{"compound": "Ag2MgSiTe4", "space_group": "No. 121", "method": "DFT-PBEsol", "elastic Debye temperature [K]": 174.7}
{"compound": "GaNa4I5", "space_group": "No. 12", "system": "(100) face, 6.6 Å thick film", "method": "HISS", "electron affinity [eV]": 2.3}
{"compound": "Ga2In5P3As4", "space_group": "No. 8", "system": "neutral vacant As site (site 2 of 4), calculated in a cell of 42 atoms", "method": "r2SCAN+D3(BJ)-ATM", "remark": "doubtful: the moment doesn't fit the electron count, so bands are partly filled on this k-mesh", "calculated gap between filled and empty levels [eV]": 0.000}
{"compound": "Pa3As4", "space_group": "No. 220", "method": "DFT-PBEsol", "density of states within about 0.4 eV of the Fermi level [states/eV per atom]": 1.611}
{"compound": "Al2Cu3Y", "space_group": "No. 191", "system": "neutral native Y interstitial, calculated in a cell of 54 atoms", "method": "BLYP", "density of states within about 0.4 eV of the Fermi level [states/eV per atom]": 0.490}
{"compound": "Ga2HgSe2", "space_group": "No. 12", "method": "DFT-r2SCAN", "calculated band gap [eV]": 1.6}
{"compound": "PtAg2F6", "space_group": "No. 148", "system": "Zn dopant on an Ag site, site fraction 1/8", "method": "SCAN+rVV10", "calculated widest gap near the Fermi level [eV]": 1.661, "calculated gap between filled and empty levels [eV]": 0.000}
{"compound": "C40 tantalum digermanide", "method": "DFT-HSE06", "elastic constant C33 [GPa]": 442.8, "elastic constant C44 [GPa]": 115.8, "Poisson's ratio (Hill average)": 0.208, "longitudinal speed of sound in a polycrystal [km/s]": 5.423, "transverse speed of sound in a polycrystal [km/s]": 3.292, "elastic Debye temperature [K]": 430.1}
{"compound": "M-type lutetium tantalate", "system": "Sb dopant on a Lu site, site fraction 1/4", "method": "DFT-HSE06", "substitution energy [eV]": 7.4}
{"compound": "Ni3Mg2B", "space_group": "No. 166", "system": "neutral Mg antisite on the Ni site, 24-atom supercell, elemental reference states", "method": "DFT-r2SCAN", "defect formation energy [eV]": 1.4}
{"compound": "B4PAsSb2", "space_group": "No. 160", "method": "DFT-PBEsol", "remark": "without LO-TO splitting", "top optical phonon [cm-1]": 760}
{"compound": "kesterite-type copper zinc germanium sulfide", "method": "LC-ωPBE", "calculated widest gap near the Fermi level [eV]": 6.833, "calculated gap between filled and empty levels [eV]": 6.833, "measured": "band gap = 2.25 eV (single crystal, spectroscopic ellipsometry at room temperature)"}
{"compound": "Ga3As2Sb", "space_group": "No. 36", "system": "(110) face, 12.1 Å thick film", "method": "DFT-HSE06", "surface energy [J/m2]": 0.5}
{"compound": "GeS2", "space_group": "Fdd2", "system": "(010) surface, 20.7 Å film", "method": "TPSS", "calculated smallest direct gap [eV]": 1.868}
{"compound": "MgRhCoSi", "space_group": "F-43m", "method": "DFT-PBEsol", "elastic constant C44 [GPa]": 86.92, "Poisson's ratio (Hill average)": 0.319, "longitudinal speed of sound in a polycrystal [km/s]": 6.366, "transverse speed of sound in a polycrystal [km/s]": 3.279, "elastic Debye temperature [K]": 474.4}
{"compound": "Ni3Ti3Ge2Si", "space_group": "No. 189", "method": "DFT-r2SCAN", "density of states within about 0.2 eV of the Fermi level [states/eV per atom]": 0.626}
{"compound": "ZnRh3La2Ge4", "space_group": "No. 115", "system": "neutral vacant Ge site (site 3 of 3), calculated in a cell of 30 atoms", "method": "r2SCAN+D3(BJ)-ATM", "density of states within about 0.4 eV of the Fermi level [states/eV per atom]": 0.572}
{"compound": "silver selenite", "space_group": "No. 14", "system": "Sb dopant on a Se site, site fraction 1/8", "method": "DFT-r2SCAN", "net spin moment of the cell [μB]": 1, "largest spin moment on one atom [μB]": 0.343}
{"compound": "AlZnCuCa", "space_group": "No. 160", "system": "neutral vacant Ca site, 32-atom supercell, elemental reference states", "method": "SevenNet-0 (machine-learned potential)", "defect formation energy [eV]": 2.2}
{"compound": "CaSr3Ba3", "space_group": "No. 176", "method": "PET-OMat-S (machine-learned potential)", "shear modulus (Hill average) [GPa]": 4.25, "Young's modulus (Hill average) [GPa]": 11.11, "elastic constant C11 [GPa]": 15.43, "elastic constant C12 [GPa]": 10.34, "elastic constant C13 [GPa]": 3.21, "elastic constant C33 [GPa]": 22.55}
{"compound": "Al4Pt2Cr", "space_group": "No. 12", "system": "Ge dopant on an Al site (11-fold site), site fraction 1/24", "method": "PET-OMat-S (machine-learned potential)", "substitution energy [eV]": 1.1}
{"compound": "CuNiCoTi", "space_group": "No. 99", "method": "PBEsol+SOC", "density of states within about 0.2 eV of the Fermi level [states/eV per atom]": 0.492, "largest spin moment on one atom [μB]": 0.278, "largest orbital moment on one atom, in size [μB]": 0.013}
{"compound": "BiCaO2I", "space_group": "No. 63", "method": "r2SCAN+rVV10", "energy of formation [eV/atom]": -2.1}
{"compound": "IrSc2O6", "space_group": "No. 136", "system": "neutral interstitial F, calculated in a cell of 36 atoms", "method": "DFT-PBEsol", "density of states within about 0.4 eV of the Fermi level [states/eV per atom]": 0.580}